Compound; Symmetry; Case; Functional; Remark; Result; observed
γ-TiAl; P4/mmm; -; PBEsol; -; "density ρ 3.942 g/cm^3; average distance from each atom to its closest neighbor 2.794 Å; avg. distance from Al to its 12 NNs 2.815 Å; avg. distance from Ti to its 12 NNs 2.815 Å"; TiAl (γ, P4/mmm): density = 3.83 g/cm³
fluorite-type SrCl2; Fm-3m; +3% biaxial strain in the (001) plane; PBEsol; -; "density ρ 3.066 g/cm^3; average distance from each atom to its closest neighbor 3.034 Å; distance from chlorine to the closest atom in its first coordination shell 3.034 Å; distance from Cl to its farthest first-shell neighbor 3.034 Å; strain perpendicular to the (001) plane -1.561 %"; unstrained SrCl2 (fluorite, Fm-3m): density = 3.052 g/cm³ (300 K, X-ray)
B1 lithium chloride; -; (110) plane strained biaxially by -3%; r2SCAN; -; "density ρ 2.228 g/cm^3; average distance from each atom to its closest neighbor 2.469 Å; distance from chlorine to the closest atom in its first coordination shell 2.469 Å; distance from Cl to its farthest first-shell neighbor 2.531 Å; strain perpendicular to the (110) plane 1.776 %"; unstrained LiCl (Fm-3m): density = 2.068 g/cm³ (single crystal, 295 K)
lanthanum platinum borocarbide (LaPt2B2C); I4/mmm, tetragonal; -; r2SCAN; -; "density ρ 11.52 g/cm^3; average distance from each atom to its closest neighbor 1.962 Å; lattice parameter a 3.882 Å; c-axis lattice parameter 10.76 Å; mean Pt-site bond distance (CN = 4) 2.285 Å"; a = 3.868 Å
α-lithium oxide; -; (001) plane strained biaxially by +1%; PBEsol; -; "density ρ 2.026 g/cm^3; average distance from each atom to its closest neighbor 1.996 Å; distance from lithium to the closest atom in its first coordination shell 1.996 Å; distance from Li to its farthest first-shell neighbor 1.996 Å; strain perpendicular to the (001) plane -0.193 %"; unstrained Li2O (CaF2 type, Fm-3m): density = 2.013 g/cm³
Li8S3O; Pm-3m, cubic; -; PBEsol; -; "density ρ 1.762 g/cm^3; average distance from each atom to its closest neighbor 2.239 Å; lattice parameter a 5.407 Å; avg. distance from O to its 8 NNs 2.186 Å; avg. distance from S to its 8 NNs 2.397 Å"; -
TaNbSi; P3m1; -; PBEsol; -; "density ρ 9.722 g/cm^3; average distance from each atom to its closest neighbor 2.538 Å; lattice parameter a 3.316 Å; c-axis lattice parameter 5.414 Å; mean Si-site bond distance (CN = 6) 2.540 Å"; -
NaCl-type calcium sulfide; -; +1.2% [001] uniaxial strain; PBEsol; -; "density ρ 2.660 g/cm^3; average distance from each atom to its closest neighbor 2.811 Å; distance from calcium to the closest atom in its first coordination shell 2.811 Å; distance from Ca to its farthest first-shell neighbor 2.850 Å; average strain perpendicular to the loading direction -0.168 %"; unstrained CaS (oldhamite, cubic, Fm-3m): density = 2.59 g/cm³
SnWO4; I41md; -; PBEsol; doubtful; "density ρ 8.174 g/cm^3; average distance from each atom to its closest neighbor 1.990 Å; lattice parameter a 6.730 Å; c-axis lattice parameter 6.577 Å; avg. distance from Sn to its 6 NNs 2.189 Å; avg. distance from W to its 6 NNs 1.989 Å"; -
V3CdN; Pm-3m, cubic; -; PBEsol; -; "density ρ 7.449 g/cm^3; average distance from each atom to its closest neighbor 2.146 Å; lattice parameter a 3.963 Å; mean V-site bond distance (CN = 2) 1.982 Å"; -
TaNb2; Fd-3m, cubic; -; PBEsol; -; "density ρ 11.22 g/cm^3; average distance from each atom to its closest neighbor 2.832 Å; lattice parameter a 7.573 Å; mean Nb-site bond distance (CN = 6) 2.678 Å"; -
NbW3; Fm-3m, cubic; -; PBEsol; -; "density ρ 16.70 g/cm^3; average distance from each atom to its closest neighbor 2.751 Å; lattice parameter a 6.352 Å; avg. distance from Nb to its 8 NNs 2.751 Å; avg. distance from W to its 8 NNs 2.751 Å"; -
AuIn2; Fm-3m, cubic; -; PBEsol; -; "density ρ 10.15 g/cm^3; average distance from each atom to its closest neighbor 2.830 Å; lattice parameter a 6.536 Å; mean In-site bond distance (CN = 4) 2.830 Å"; density = 10.3 g/cm³, a = 6.515 Å (fluorite type)
diamond cubic tin; -; -; PBEsol; -; "density ρ 5.646 g/cm^3; average distance from each atom to its closest neighbor 2.831 Å; lattice parameter a 6.537 Å; mean Sn-site bond distance (CN = 4) 2.831 Å"; density = 5.75 g/cm³ (gray tin), a = 6.489 Å (α)
MoAg; Pmma, orthorhombic; -; PBEsol; -; "density ρ 10.72 g/cm^3; average distance from each atom to its closest neighbor 2.662 Å; lattice parameter a 4.586 Å; length of lattice vector b 2.662 Å; c-axis lattice parameter 5.173 Å; mean Ag-site bond distance (CN = 12) 2.833 Å"; -
YScN2; P4/mmm; -; PBEsol; -; "density ρ 5.232 g/cm^3; average distance from each atom to its closest neighbor 2.338 Å; avg. distance from Sc to its 6 NNs 2.342 Å; avg. distance from Y to its 6 NNs 2.342 Å"; -